DFT (r2SCAN) predicts that tetragonal terbium titanium vanadium nitride (TbTiVN4) (space group P4122) has a volume per atom of 12.3 A^3/atom.
DFT (r2SCAN) gives orthorhombic nickel gallium arsenide (Ni3Ga2As) (space group Pmn21) a volume per atom of 13.3 A^3/atom.
r2SCAN+rVV10 gives trigonal BiSbS (space group P-3m1) a volume per atom of 28.6 A^3/atom.
When BPO4 (P3121) is measured, the volume is 9.48 Å³/atom (diffraction). r2SCAN+rVV10 predicts that tetragonal BPO4 (space group P42/m) has a volume per atom of 10.3 A^3/atom.
DFT (r2SCAN) gives Fe3NiN (space group Pm-3m) a volume per atom of 10.7 A^3/atom.
r2SCAN+rVV10 predicts that monoclinic calcium gold antimonide (Ca4AuSb3) (space group C2/c) has a volume per atom of 31.9 A^3/atom.
r2SCAN+U predicts that hexagonal CdFe6In6SnO21 (space group P63/m) has a volume per atom of 12.0 A^3/atom.
DFT (r2SCAN) predicts that hexagonal BaSrCrRuO6 (space group P63mc) has a volume per atom of 12.8 A^3/atom.
r2SCAN+rVV10 gives triclinic tin sulfide (SnS6) (space group P-1) a volume per atom of 26.0 A^3/atom.
DFT (r2SCAN) gives monoclinic palladium hafnium oxide (Pd2HfO6) (space group Pc) a volume per atom of 10.8 A^3/atom.
r2SCAN+rVV10 predicts that Cu2MgSiTe4 (space group R-3m) has a volume per atom of 22.4 A^3/atom.
HSEsol predicts that CsLi3TiS4 (space group R3m) has a volume per atom of 26.1 A^3/atom.
DFT (r2SCAN) gives tetragonal barium bismuth tin fluoride (BaBiSnF7) (space group P4mm) a volume per atom of 15.1 A^3/atom.
As measured, MnGeO3 (Pbca) has a volume of 12.07 Å³/atom (diffraction). r2SCAN+U predicts that ilmenite-type MnGeO3 (space group R-3) has a volume per atom of 10.5 A^3/atom.
DFT (r2SCAN) gives rhombohedral VSi2P4 (space group R3m) a volume per atom of 19.1 A^3/atom.
HSE06+D3 gives monoclinic Ag3CuTeS (space group P21) a volume per atom of 18.9 A^3/atom.
r2SCAN+rVV10 predicts that monoclinic zinc hafnium sulfide (ZnHfS3) (space group P21/m) (spin-restricted) has a volume per atom of 21.6 A^3/atom.
DFT (r2SCAN) predicts that Sc2WN4 (space group P-3m1) has a volume per atom of 13.2 A^3/atom.
DFT (r2SCAN) predicts that tetragonal strontium tungsten germanide (SrW4Ge) (space group I4/mmm) has a volume per atom of 18.9 A^3/atom.
DFT (r2SCAN) predicts that rhombohedral molybdenum germanide (Mo8Ge) (space group R-3) (spin-restricted) has a volume per atom of 15.4 A^3/atom.
DFT (r2SCAN) gives cubic Co-Fe-Al compound Co2FeAl (space group Fm-3m) a volume per atom of 11.3 A^3/atom.
DFT (r2SCAN) predicts that spinel Y2MgTe4 has a volume per atom of 35.2 A^3/atom.
r2SCAN+U gives monoclinic iron molybdenum fluoride (FeMoF6) (space group P2/c) a volume per atom of 19.1 A^3/atom.
When MoF5 (C2/m) is measured, the volume is 14.65 Å³/atom (diffraction). r2SCAN+U+rVV10 gives monoclinic molybdenum fluoride (MoF5) (space group C2/m) a volume per atom of 13.3 A^3/atom.
DFT (r2SCAN) predicts that monoclinic lanthanum silver oxide (La3AgO5) (space group C2/m) has a volume per atom of 18.3 A^3/atom.
DFT (r2SCAN) predicts that triclinic yttrium niobium oxide (YNbO3) (space group P1) has a volume per atom of 12.9 A^3/atom.
r2SCAN+rVV10 predicts that orthorhombic NbCuSiSb (space group Cmcm) has a volume per atom of 16.5 A^3/atom.
DFT (r2SCAN) predicts that triclinic molybdenum oxide (MoO) (space group P-1) has a volume per atom of 11.8 A^3/atom.
r2SCAN+U predicts that orthorhombic VOF (space group Cmmm) has a volume per atom of 10.6 A^3/atom.
DFT (r2SCAN) predicts that tetragonal Mn-Hg compound Mn3Hg (space group P-4m2) has a volume per atom of 16.6 A^3/atom.
DFT (r2SCAN) gives triclinic tin germanide (Sn6Ge) (space group P-1) a volume per atom of 33.4 A^3/atom.
DFT (r2SCAN) gives tetragonal Sr-Ti-Cu compound SrTiCu (space group P4mm) a volume per atom of 27.2 A^3/atom.